First-principles data

Compound & Space group & Functional & Remark & Result & measured \\
\hline
Sm$_{3}$Ga$_{5}$O$_{12}$ garnet & - & r²SCAN shifted to the HSE06 gap & 4f levels left out & static refractive index n(0) 1.91; high-frequency dielectric constant 3.65; refractive index at 589 nm 1.94; V$_{d}$ 47; photon energy hν at the 1 per micron onset of direct absorption 5.11 eV; calculated absorption edge offset above E$_{g}$ 0.01 eV & - \\
tetragonal Ga(NO$_{2}$)(NO$_{3}$)$_{4}$ & #82 & r²SCAN+rVV10 shifted to the HSE06 gap & - & static refractive index n(0) 1.66; high-frequency dielectric constant 2.76; refractive index at 589 nm 1.69; zero-frequency electronic birefringence Δn(0) 0.040; birefringence at 589 nm 0.044; V$_{d}$ 35 & - \\
trigonal Cs$_{3}$Li$_{2}$NpBr$_{9}$ & #164 & r²SCAN+rVV10 shifted to the HSE06 gap & - & static refractive index n(0) 1.83; high-frequency dielectric constant 3.34; refractive index at 589 nm 1.89; zero-frequency electronic birefringence Δn(0) 0.010; birefringence at 589 nm 0.019; photon energy hν at the 1 per micron onset of direct absorption 2.80 eV & - \\
monoclinic KH$_{2}$At & #11 & r²SCAN+rVV10 shifted to the HSE06 gap & - & static refractive index n(0) 1.70; high-frequency dielectric constant 2.88; refractive index at 589 nm 1.74; zero-frequency electronic birefringence Δn(0) 0.047; birefringence at 589 nm 0.051; V$_{d}$ 21 & - \\
triclinic C$_{5}$H$_{18}$B$_{9}$N & #2 & r²SCAN+rVV10 shifted to the HSE06 gap & - & static refractive index n(0) 1.82; high-frequency dielectric constant 3.30; refractive index at 589 nm 1.87; zero-frequency electronic birefringence Δn(0) 0.224; birefringence at 589 nm 0.270; V$_{d}$ 21 & - \\
monoclinic Li$_{2}$DyTmSe$_{4}$ & #10 & r²SCAN shifted to the HSE06 gap & - & static refractive index n(0) 2.47; high-frequency dielectric constant 6.09; refractive index at 589 nm 2.64; zero-frequency electronic birefringence Δn(0) 0.110; birefringence at 589 nm 0.152; photon energy hν at the 1 per micron onset of direct absorption 3.55 eV & - \\
monoclinic Fr$_{2}$Na$_{3}$Br$_{5}$ & #12 & r²SCAN+rVV10 shifted to the HSE06 gap & - & static refractive index n(0) 1.68; high-frequency dielectric constant 2.83; refractive index at 589 nm 1.71; zero-frequency electronic birefringence Δn(0) 0.006; birefringence at 589 nm 0.007; V$_{d}$ 36 & - \\
Ba2NbWN5 & Cmc21 & r²SCAN shifted to the HSE06 gap & - & static refractive index n(0) 2.53; high-frequency dielectric constant 6.40; refractive index at 589 nm 2.69; zero-frequency electronic birefringence Δn(0) 0.273; birefringence at 589 nm 0.364; V$_{d}$ 12 & - \\
Sn2TeAt2 & R-3m & r²SCAN shifted to the HSE06 gap + spin-orbit coupling & - & static refractive index n(0) 4.21; high-frequency dielectric constant 17.7; refractive index at 589 nm 5.30; zero-frequency electronic birefringence Δn(0) 0.477; birefringence at 589 nm 0.362; photon energy hν at the 1 per micron onset of direct absorption 0.85 eV & - \\
54R-zinc sulfide & - & r²SCAN shifted to the HSE06 gap & - & static refractive index n(0) 2.28; high-frequency dielectric constant 5.21; refractive index at 589 nm 2.37; zero-frequency electronic birefringence Δn(0) 0.002; birefringence at 589 nm 0.002; V$_{d}$ 20 & ZnS (phase not stated): refractive index 2.37 (single value), electronic permittivity 5.13 (square of refractive index); ZnS (wurtzite, P63mc): size of the birefringence 0.02 \\
triclinic C$_{8}$H$_{8}$O$_{5}$ & #2 & r²SCAN+rVV10 shifted to the HSE06 gap & - & static refractive index n(0) 1.67; high-frequency dielectric constant 2.80; refractive index at 589 nm 1.70; zero-frequency electronic birefringence Δn(0) 0.322; birefringence at 589 nm 0.361; V$_{d}$ 30 & - \\
orthorhombic Cs$_{2}$(HF)(HF$_{2}$)Cl & #42 & r²SCAN shifted to the HSE06 gap & - & static refractive index n(0) 1.50; high-frequency dielectric constant 2.26; refractive index at 589 nm 1.51; zero-frequency electronic birefringence Δn(0) 0.024; birefringence at 589 nm 0.024; V$_{d}$ 67 & - \\
rhombohedral VSiF$_{6}$ & #148 & r²SCAN+U shifted to the HSE06 gap & - & static refractive index n(0) 1.43; high-frequency dielectric constant 2.05; refractive index at 589 nm 1.44; zero-frequency electronic birefringence Δn(0) 0.001; birefringence at 589 nm 0.001; V$_{d}$ 110 & - \\
RbK2PaF8 & I-4m2 & r²SCAN shifted to the HSE06 gap & - & static refractive index n(0) 1.48; high-frequency dielectric constant 2.18; refractive index at 589 nm 1.49; zero-frequency electronic birefringence Δn(0) 0.002; birefringence at 589 nm 0.002; V$_{d}$ 64 & - \\
trigonal KNaPuF$_{6}$ & #163 & r²SCAN shifted to the HSE06 gap & - & static refractive index n(0) 1.41; high-frequency dielectric constant 2.00; refractive index at 589 nm 1.42; zero-frequency electronic birefringence Δn(0) 0.038; birefringence at 589 nm 0.040; V$_{d}$ 75 & - \\
Rb2MoSe4 & Pnma & r²SCAN+rVV10 shifted to the HSE06 gap & - & static refractive index n(0) 2.55; high-frequency dielectric constant 6.52; refractive index at 589 nm 3.68; zero-frequency electronic birefringence Δn(0) 0.086; birefringence at 589 nm 0.447; photon energy hν at the 1 per micron onset of direct absorption 1.78 eV & - \\
trigonal HfTi$_{2}$S$_{6}$ & #162 & r²SCAN+rVV10 shifted to the HSE06 gap & - & static refractive index n(0) 3.33; high-frequency dielectric constant 11.1; refractive index at 589 nm 3.97; zero-frequency electronic birefringence Δn(0) 0.618; birefringence at 589 nm 0.635; photon energy hν at the 1 per micron onset of direct absorption 1.60 eV & - \\
orthorhombic Y(SeO$_{3}$)Br & #62 & r²SCAN shifted to the HSE06 gap & - & static refractive index n(0) 1.84; high-frequency dielectric constant 3.39; refractive index at 589 nm 1.87; zero-frequency electronic birefringence Δn(0) 0.091; birefringence at 589 nm 0.099; V$_{d}$ 35 & - \\
C2H7CeO8S & P-1 & r²SCAN+rVV10 shifted to the HSE06 gap & - & static refractive index n(0) 1.57; high-frequency dielectric constant 2.47; refractive index at 589 nm 1.58; zero-frequency electronic birefringence Δn(0) 0.055; birefringence at 589 nm 0.057; V$_{d}$ 93 & - \\
triclinic Na$_{2}$BaWF$_{8}$ & #2 & r²SCAN+U shifted to the HSE06 gap & - & static refractive index n(0) 1.50; high-frequency dielectric constant 2.25; refractive index at 589 nm 1.52; zero-frequency electronic birefringence Δn(0) 0.041; birefringence at 589 nm 0.046; photon energy hν at the 1 per micron onset of direct absorption 3.57 eV & - \\
CuYCaSeS2 & Cmcm, No. 63 & r²SCAN shifted to the HSE06 gap & - & static refractive index n(0) 2.48; high-frequency dielectric constant 6.15; refractive index at 589 nm 2.65; zero-frequency electronic birefringence Δn(0) 0.064; birefringence at 589 nm 0.069; photon energy hν at the 1 per micron onset of direct absorption 2.73 eV & - \\
P2Te2O9 & Cc & r²SCAN shifted to the HSE06 gap & - & static refractive index n(0) 1.90; high-frequency dielectric constant 3.63; refractive index at 589 nm 1.94; zero-frequency electronic birefringence Δn(0) 0.076; birefringence at 589 nm 0.084; V$_{d}$ 33 & size of the birefringence 0.1061 (at 1013.98 nm, from measured refractive indices) \\
monoclinic Ag$_{4}$Ni$_{3}$Sb$_{2}$O$_{10}$ & #12 & r²SCAN+U shifted to the HSE06 gap & - & static refractive index n(0) 2.12; high-frequency dielectric constant 4.49; refractive index at 589 nm 2.20; zero-frequency electronic birefringence Δn(0) 0.069; birefringence at 589 nm 0.084; photon energy hν at the 1 per micron onset of direct absorption 3.42 eV & - \\
CuTaO3F & P-1 & r²SCAN shifted to the HSE06 gap & - & static refractive index n(0) 1.90; high-frequency dielectric constant 3.62; refractive index at 589 nm 1.94; zero-frequency electronic birefringence Δn(0) 0.224; birefringence at 589 nm 0.243; V$_{d}$ 35 & - \\